Computed values

| Formula | Symmetry | experiment | Functional | Remark | Average volume per atom [Å3/atom] |
|---|---|---|---|---|---|
| PbSi3C2Ge2 | Pm | - | PET-MAD-S 1.6 (machine-learned potential) | doubtful: it relaxed to a cell whose proportions differ from the given one's by over 8% | 17.1 |
| Sn4Si7Ge | Cm | - | DFT (PBEsol) | - | 24.7 |
| CSi₇ | Pm | - | DFT (PBE) | - | 17.5 |
| ordered In₀.₅Ga₀.₅As₀.₅Sb₀.₅ | P3m1 | - | PET-OMat-S (machine-learned potential) | - | 29.9 |
| alpha-Li₂O | - | volume 8.19 Å³/atom (diffraction) | DFT (PBE) | - | 8.2 |
| rutile VO₂ | - | volume 9.77 Å³/atom (diffraction) | DFT (PBEsol) | - | 9.6 |
| Rb₁₂IClBr₁₀ | C2/m | - | PET-MAD-S 1.6 (machine-learned potential) | - | 35.7 |
| ordered GaTe₀.₅Se₀.₅ | P3̄m1 | - | PBE+D3(BJ) | - | 27.2 |
| ordered Rb₀.₅Na₀.₅HO | Pm | - | r2SCAN+D3(BJ) | - | 15.5 |
| NiAl2 | P-3m1 | - | DFT-LDA | - | 12.9 |
| NiAs-type SnCu | P63/mmc | volume 19.33 Å³/atom (diffraction) | MACE-MPA-0 (machine-learned potential) | - | 19.4 |
| ZnSrOS | Cmcm | - | DFT (PBEsol) | - | 17.1 |
| AlMoTi₂ | Fm3̄m | - | DFT (PBEsol) | - | 15.5 |
| LiOH | P4/nmm | volume 9.08 Å³/atom (diffraction) | rev-vdW-DF2 | - | 8.9 |
| Al₂GaAs₃ | Imm2 | - | MACE-MPA-0 (machine-learned potential) | - | 23.5 |
| ordered CdS₀.₅Te₀.₅ | P3m1 | - | PET-OMat-S (machine-learned potential) | - | 31.0 |
| GaB3As4 | P-43m | - | MACE-MPA-0 (machine-learned potential) | - | 16.0 |
| ordered NiGe₀.₂₅Si₀.₇₅ | R3 | - | SevenNet-0 (machine-learned potential) | - | 11.8 |
| ZnCdIn2Al2O8 | Imm2 | - | DFT (PBE) | - | 12.1 |
| PtTe₂ | C2/m | PtTe2 (P-3m1): volume 24.43 Å³/atom (diffraction) | PBE+D3(BJ) | - | 24.1 |
| Ga4SbAs3 | P-43m | - | DFT-LDA | - | 23.5 |
| MnFe2Co | P4mm | - | DFT (PBEsol) | - | 10.9 |
| ordered LiFeSTe₀.₇₅Se₀.₂₅ | P3m1 | - | DFT (PBE) | - | 19.8 |
| theta-Al2O3 | C2/m | volume 9.37 Å³/atom (diffraction) | SevenNet-l3i5 (machine-learned potential) | - | 9.6 |